hexagonal Mo$_2$Co$_3$Ni in P$\bar{6}$m2 | AM05 | net moment: 0.5 μB/atom
tetragonal Cd$_3$Pt$_4$Zn in I4/mmm | PET-OMAD-S (machine-learned potential) | bulk modulus: 165 GPa
orthorhombic Cu$_3$Ge, under uniaxial strain of -1.5% in the [001] direction | DFT (PBEsol) | lowest optical phonon at the zone centre (negative if imaginary): 109.9 cm⁻¹
Al3AsSb2 in I-4m2 | r2SCAN meta-GGA | hole mass (harmonic mean over directions): 0.218 m_e
orthorhombic Nb$_2$Ir$_3$Pt$_3$ in Fmmm | HSE06 hybrid DFT | longitudinal speed of sound in a polycrystal: 5.366 km/s | transverse speed of sound in a polycrystal: 2.964 km/s | elastic Debye temperature: 398.5 K
tetragonal Mn$_2$Pt$_3$Cu in P4/mmm | HSEsol | calculated band gap: 0.0 eV
hexagonal CaSb in P6$_3$/mmc | DFT (PBEsol) (remark: without LO-TO splitting) | top optical phonon: 184 cm-1
monoclinic Zr$_4$Te$_3$S in Pm | r2SCAN meta-GGA | volume: 23 Å³/atom
rhombohedral LaFeO$_3$, under uniaxial strain of -2% in the [0001] direction | optB86b-vdW | density of states within about 0.2 eV of the Fermi level: 0.669 states/eV per atom | spin polarisation near the Fermi level: -55.54 % | largest spin moment on one atom: 2.906 μB; vs expt.: unstrained LaFeO3 (Pnma): ordered moment = 4.6 μB (for Fe)
orthorhombic TiRuGa in Imma, at the lattice parameters of ScRuGa | r2SCAN meta-GGA | mean distance to the nearest neighbour: 2.622 Å | mean distance from the Ti site to its 16 nearest neighbours: 3.081 Å
rock-salt InN | optPBE-vdW | volume: 13 Å³/atom; vs expt.: InN (P63mc): volume = 15.39 Å³/atom (diffraction)
orthorhombic Ca$_3$Pd$_6$SnPb$_2$ in Immm | MACE-MPA-0 (machine-learned potential) | energy of formation: -0.6 eV/atom
D022 VPd3 in I4/mmm | LDA (VWN) | density of states within about 0.2 eV of the Fermi level: 0.896 states/eV per atom | mean Fermi velocity: 2.754 10⁵ m/s | largest spin moment on one atom: 0.000 μB
trigonal CdZn$_5$S$_3$Te$_3$ in P3m1 | DFT (PBEsol) | energy of formation: -0.5 eV/atom
tetragonal CsNbO$_3$ in P4mm | evGW0@PBEsol | calculated smallest direct gap: 3.927 eV
tetragonal ScHfAu$_4$ in P4/mmm | SOGGA | energy of formation: -0.7 eV/atom
triclinic La$_5$YSc$_2$O$_{12}$ in P1 | DFT (PBEsol) | bulk modulus: 134 GPa
cubic NbC, under uniaxial strain of +2.25% in the [111] direction | DFT (PBEsol) | density of states within about 0.2 eV of the Fermi level: 0.365 states/eV per atom | mean Fermi velocity: 8.020 10⁵ m/s | energy relative to the unstrained cell: 7.229 meV/atom | uniaxial stress, positive in tension: 9.718 GPa
tetragonal CuInTe$_2$ in I$\bar{4}$2d | HSE06 hybrid DFT | calculated band gap: 1.0 eV; vs expt.: band gap = 1.0 eV
GaAl2N3 in P4/nmm, +2.4% biaxial strain in the (110) plane, other dimensions held | DD-RSH-CAM | calculated band gap: 3.7 eV; vs expt.: GaAl2N3 (alloy, P63mc): band gap = 4.87 eV (film, optical transmittance and reflectance)
Ca2CuNiIn4 in Amm2 | r2SCAN meta-GGA | density: 6.332 g/cm³ | mean distance to the nearest neighbour: 2.751 Å | lattice constant a: 7.521 Å | lattice constant b: 4.350 Å | lattice constant c: 10.61 Å | mean distance from the Cu site to its 9 nearest neighbours: 2.860 Å
SrMg2H6 in P4/mmm, at 4 GPa | optB86b-vdW | lowest optical phonon at the zone centre (negative if imaginary): 170.7 cm⁻¹
trigonal RuIr$_2$ in P$\bar{3}$m1 | HSE06 hybrid DFT | energy of formation: 0.0 eV/atom
LaPd2Ga in P63/mmc | DFT-LDA | volume: 19 Å³/atom